Computed values

* 1T-HfSe2 in P-3m1: rev-vdW-DF2 computed minimum direct band gap 1.391 eV [measured: smallest direct gap 2.02 eV (1T, reflectivity)]
* BaP2Pd2 in C2/m, at 3 GPa: BLYP computed band gap Eg 0.00 eV
* FKO2Se in P2_1/m: DFT-HSE06 computed band gap Eg 4.78 eV
* Cr6Fe7 in R-3m: DFT-PBEsol (remark: doubtful) density of states N(E) averaged over approximately EF ± 0.4 eV 1.360 states/eV per atom, spin polarisation in the vicinity of the Fermi level 0.81 %, maximum atom-resolved spin moment 0.759 μ_B
* Ag2BaSi in R3m: MACE-MPA-0 (machine-learned potential) frequency of the lowest Γ-point optical mode (negative values denote imaginary frequencies) 58.47 cm^-1
* AgCo3Cu3 in Imm2: DFT (LDA) (remark: doubtful: it includes the strain energy of another functional's geometry) heat of formation 0.21 eV atom⁻¹
* AlS2 in P-1: DFT (LDA) computed band gap Eg 1.25 eV
* NNbO5 in P4/nmm: MS1 mean atomic volume 11.0 Å³/atom
* ReS4Sn in C2/m, on the lattice of SnReSe4: rVV10 magnetic moment 0.16 μB per atom
* PbSSrTe in R3m: DFT (LDA) mean atomic volume 29.9 Å³/atom
* InNiPt6 in P4/mmm, -1% biaxial strain in the (100) plane: DFT-r2SCAN density of states N(E) averaged over approximately EF ± 0.2 eV 1.184 states/eV per atom, elastic strain energy 2.129 meV/atom, mean in-plane normal stress in the tension-positive convention -2.431 GPa
* PbSnCd2Se4 in R3m: PET-OMat-S (machine-learned potential) mean atomic volume 26.2 Å³/atom
* Al3CuRh4 in R-3m, +0.5% uniaxial strain along [1-100]: SG4 density of states N(E) averaged over approximately EF ± 0.2 eV 0.374 states/eV per atom
* HfW2Se8 in P-3m1: DFT (LDA) directional harmonic mean hole mass ⟨1/mh*⟩⁻¹ 0.490 m0
* FeCu7 in I4/mmm, on the lattice of FePd7: PBEsol+DMFT largest lasting magnetic moment of any d shell in the paramagnetic regime 2.723 μ_B, instantaneous d-shell moment (maximum over sites) 2.828 μ_B
* NiTaTe5 in Cmcm: BEEF-vdW heat of formation -0.25 eV atom⁻¹
* Bi2In in P6/mmm, +1.6% uniaxial strain along [1-100], other dimensions held: DFT-PBEsol density of states N(E) averaged over approximately EF ± 0.2 eV 0.514 states/eV per atom, stress along the uniaxial loading direction (positive for tension) 0.851 GPa
* GeIn2MgO8Sb2 in Cm: SevenNet-0 (machine-learned potential) (remark: doubtful: it relaxed to a cell whose proportions differ from the given one's by over 8%) heat of formation -1.49 eV atom⁻¹
* C14H10Br2 in P2_1/c: r2SCAN+D3(BJ) directional harmonic mean hole mass ⟨1/mh*⟩⁻¹ 5.056 m0
* I2Sr2Te in R-3m: SevenNet-0+D3(BJ) (machine-learned potential) (remark: without LO-TO splitting) highest optical phonon frequency at Γ 136 cm^-1
* rock salt NNp: DFT-PBEsol mean atomic volume 13.8 Å³/atom
* GaPt2SiZn4 in P-6: TM (remark: doubtful: it includes the strain energy of another functional's geometry) total-energy difference E − E(ordered P-6m2) -17.06 meV/atom
* PPbPt5 in P4/mmm, -2.4% biaxial strain in the (110) plane: DFT-r2SCAN density of states N(E) averaged over approximately EF ± 0.2 eV 0.408 states/eV per atom, elastic strain energy 22.18 meV/atom, mean in-plane normal stress in the tension-positive convention -8.708 GPa
* Au5Bi2CoCu4 in Cm: DFT-PBEsol (remark: not the ground state) heat of formation 0.12 eV atom⁻¹